DFT results

Hf2Ti2VN5 (I4mm) was studied in DFT (PBEsol), where its lattice parameter along the a axis equals 3.056 angstrom, its c equals 21.65 angstrom, its volumetric mass density equals 9.424 g/cm^3 and its average nearest-neighbor distance ⟨d_NN⟩ equals 2.097 angstrom. orthorhombic iron diantimonide (#58) was studied in DFT (PBEsol), where its lattice parameter along the a axis equals 5.770 angstrom, its cell length b equals 6.428 angstrom, its c equals 3.114 angstrom, its volumetric mass density equals 8.607 g/cm^3 and its average nearest-neighbor distance ⟨d_NN⟩ equals 2.524 angstrom. Experimentally, FeSb2 (Pnnm) has a = 5.833, b = 6.538, c = 3.197 Å (powder X-ray diffraction, on the paper's own axes) and a density of 8.16 g/cm³ (loellingite, 298 K). cubic MnNi₂Al (#225) was studied in DFT (PBEsol), where its lattice parameter along the a axis equals 5.711 angstrom, its volumetric mass density equals 7.105 g/cm^3, its average nearest-neighbor distance ⟨d_NN⟩ equals 2.473 angstrom, its shortest Al nearest-neighbour distance equals 2.473 angstrom and its maximum distance from Al to its first-shell neighbors equals 2.473 angstrom. Experimentally, it has a = 5.818 Å (powder, X-ray diffraction). Within DFT (PBE), Zr5C2N3 (R-3m) is found to have a lattice parameter along the a axis of 3.285 angstrom, a c of 40.16 angstrom, a volumetric mass density of 6.931 g/cm^3 and an average nearest-neighbor distance ⟨d_NN⟩ of 2.308 angstrom. AuNiSn2 (P-6m2) (-3.6% biaxial strain in the (0001) plane) was studied in DFT (PBE), where its lattice parameter along the a axis equals 4.009 angstrom, its c equals 11.36 angstrom, its volumetric mass density equals 10.36 g/cm^3, its average nearest-neighbor distance ⟨d_NN⟩ equals 2.659 angstrom, its shortest Au nearest-neighbour distance equals 2.781 angstrom and its maximum distance from Au to its first-shell neighbors equals 3.268 angstrom. trigonal TiSi₃C₄ (#156) (uniaxial strain ∥ [11-20]: -4.5%) was studied in DFT-LDA, where its lattice parameter along the a axis equals 3.108 angstrom, its c equals 10.33 angstrom, its volumetric mass density equals 3.562 g/cm^3, its average nearest-neighbor distance ⟨d_NN⟩ equals 1.869 angstrom, its shortest C nearest-neighbour distance equals 1.855 angstrom and its maximum distance from C to its first-shell neighbors equals 2.059 angstrom. Within DFT (PBE), tetragonal La₂NiZn₁₀ (#139) is found to have a lattice parameter along the a axis of 4.304 angstrom and a c of 26.38 angstrom. monoclinic BST50 (#8) was studied in DFT (PBEsol), where its lattice parameter along the a axis equals 5.581 angstrom, its cell length b equals 5.573 angstrom, its c equals 7.877 angstrom, its volumetric mass density equals 5.649 g/cm^3, its average nearest-neighbor distance ⟨d_NN⟩ equals 2.060 angstrom and its lattice angle β of the conventional cell equals 90.11 degrees. Within DFT (PBEsol), tetragonal ThFe₄Al₈ (#139) (uniaxial strain ∥ [110]: -0.75%) is found to have a lattice parameter along the a axis of 8.690 angstrom, a c of 4.992 angstrom, a volumetric mass density of 5.914 g/cm^3, an average nearest-neighbor distance ⟨d_NN⟩ of 2.581 angstrom, a shortest Fe nearest-neighbour distance of 2.496 angstrom and a maximum distance from Fe to its first-shell neighbors of 2.648 angstrom. orthorhombic Fe₃PtNi₈ (#47) was studied in DFT (PBEsol), where its lattice parameter along the a axis equals 3.541 angstrom, its cell length b equals 3.542 angstrom, its c equals 10.58 angstrom, its volumetric mass density equals 10.41 g/cm^3, its average nearest-neighbor distance ⟨d_NN⟩ equals 2.470 angstrom and its shortest Ni nearest-neighbour distance equals 2.459 angstrom. Within DFT (PBEsol), hexagonal SnGe (#186) (uniaxial strain ∥ [0001]: +2.4%) is found to have a lattice parameter along the a axis of 4.294 angstrom, a c of 7.257 angstrom, a volumetric mass density of 5.484 g/cm^3, an average nearest-neighbor distance ⟨d_NN⟩ of 2.650 angstrom, a shortest Sn nearest-neighbour distance of 2.650 angstrom and a maximum distance from Sn to its first-shell neighbors of 2.692 angstrom. trigonal Sn₂Si₄C₅Ge (#156) (under biaxial strain of -1% in the (0001) plane) was studied in rev-vdW-DF2, where its lattice parameter along the a axis equals 3.141 angstrom, its c equals 19.23 angstrom, its volumetric mass density equals 4.876 g/cm^3, its average nearest-neighbor distance ⟨d_NN⟩ equals 1.989 angstrom, its shortest Sn nearest-neighbour distance equals 2.062 angstrom and its maximum distance from Sn to its first-shell neighbors equals 2.283 angstrom.